Calculations on Ba2SrTi3O9 (No. 65) (under an applied pressure of 10 GPa) with rigid-ion Morse (force field) yield a volume of 11.9 Å³/atom.
With PBE+D3(BJ), we obtain for ScB7N8 (No. 8) (+3% [010] uniaxial strain) a volume of 9.6 Å³/atom.
Calculations on HfNbO4 (Pmn21) (at 2 GPa) with PET-MAD-S 1.6 (machine-learned potential) yield a volume of 12.1 Å³/atom.
With GGA-PBE, we obtain for Sc2InGaO6 (No. 146) (R3 ordered phase, 46% dissimilar pairs) a volume of 11.8 Å³/atom.
Calculations on CsInO2 (P63/mmc) with MACE-MPA-0 (machine-learned potential) yield a volume of 17.6 Å³/atom.
With GGA-PBE, we obtain for Ge3Si5C4 (No. 6) (under an applied pressure of 15 GPa) a volume of 12.4 Å³/atom.
Calculations on CrZrCN (No. 160) with PET-OMat-S (machine-learned potential) (remark: not the ground state) yield a volume of 10.8 Å³/atom.
Calculations on nickel monogermanide (No. 221) with LDA yield a volume of 12.2 Å³/atom. Measurements on NiGe (Pnma) find a volume of 13.40 Å³/atom (diffraction).
With GGA-PBE, we obtain for L12 FeNi3 (Pm-3m) (+1.5% uniaxial strain along [111]) a volume of 11.2 Å³/atom. In experiments on unstrained FeNi3 (Pm-3m), the volume is 11.14 Å³/atom (diffraction).
Calculations on manganese gallium nitride (No. 123) (-1.5% equibiaxial strain in (001)) with GGA-PBEsol (remark: not the ground state) yield a volume of 10.2 Å³/atom. When unstrained Mn3GaN (Pm-3m) is measured, the volume is 11.85 Å³/atom (diffraction).
Calculations on In3GaAs4 (No. 215) (+0.8% [111] uniaxial strain) with vdW-DF-cx yield a volume of 27.8 Å³/atom.
With PET-OMAD-S (machine-learned potential), we obtain for RbLaTa2O7 (P4/mmm) a volume of 15.4 Å³/atom.
With MACE-MPA-0 (machine-learned potential), we obtain for Cd6TeS3Se2 (No. 8) (+0.5% equibiaxial strain in (001)) a volume of 29.3 Å³/atom.
With GGA-PBE, we obtain for rutile (titanium(IV) oxide) a volume of 10.7 Å³/atom. Measurements on it find a volume of 10.39 Å³/atom (300 K, diffraction).
With GGA-PBEsol, we obtain for Ta3VSe10 (No. 38) a volume of 31.2 Å³/atom.
With PET-OMAD-S (machine-learned potential), we obtain for CuPt7 (Fm-3m) (+1% uniaxial strain along [110]) a volume of 14.6 Å³/atom. Measurements on unstrained CuPt7 (Fm-3m) find a volume of 14.77 Å³/atom (diffraction).
Calculations on Ta2VC3 (No. 71) (-0.75% equibiaxial strain in (100)) with PET-OMat-S (machine-learned potential) yield a volume of 10.5 Å³/atom.
Calculations on Sc3Si2Cl (No. 164) with PET-OMAD-S (machine-learned potential) yield a volume of 19.7 Å³/atom.
With GGA-PBE, we obtain for HoFeCo3B (P6/mmm) a volume of 12.4 Å³/atom.
With r²SCAN, we obtain for Pb2TiNbO6 (P4/mmm) a volume of 12.8 Å³/atom.
With MACE-MPA-0 (machine-learned potential), we obtain for Ba2ZrTiO6 (No. 25) a volume of 14.5 Å³/atom.
Calculations on Ta2W2CN3 (No. 44) (-1.2% [100] uniaxial strain) with r²SCAN yield a volume of 10.5 Å³/atom.
Calculations on lead titanium oxide (No. 38) (-2% equibiaxial strain in (100)) with GGA-PBE yield a volume of 12.7 Å³/atom. When unstrained PbTiO3 (P4mm) is measured, the volume is 12.67 Å³/atom (158 K, diffraction).
With GGA-PBE, we obtain for GaAl2N3 (P63mc) a volume of 11.0 Å³/atom.
Calculations on Hf2SnSiO8 (No. 119) (-2.4% [110] uniaxial strain) with r²SCAN yield a volume of 11.9 Å³/atom.
Calculations on Fe3Co3Ni4 (No. 99) with GGA-PBE yield a volume of 11.1 Å³/atom.
Calculations on CdZnTe2 (No. 160) (+2% [11-20] uniaxial strain) with MACE-MPA-0 (machine-learned potential) yield a volume of 33.5 Å³/atom.
Calculations on Ge7Si3 (No. 160) (+1.5% [0001] uniaxial strain) with GFN1-xTB (tight binding) yield a volume of 23.8 Å³/atom.
Calculations on Ti4MoCN4 (Imm2) (+2.25% uniaxial strain along [010]) with SevenNet-0 (machine-learned potential) yield a volume of 9.9 Å³/atom.
Calculations on wurtzite GaP (P63mc) with GGA-PBE yield a volume of 20.9 Å³/atom. Measurements on GaP (F-43m) find a volume of 20.24 Å³/atom (diffraction).
With GGA-PBEsol, we obtain for In2GaAlO6 (No. 146) (under an applied pressure of 8 GPa) a volume of 10.5 Å³/atom.
With PET-MAD-S 1.6 (machine-learned potential), we obtain for InAlO3 (R32) a volume of 10.5 Å³/atom.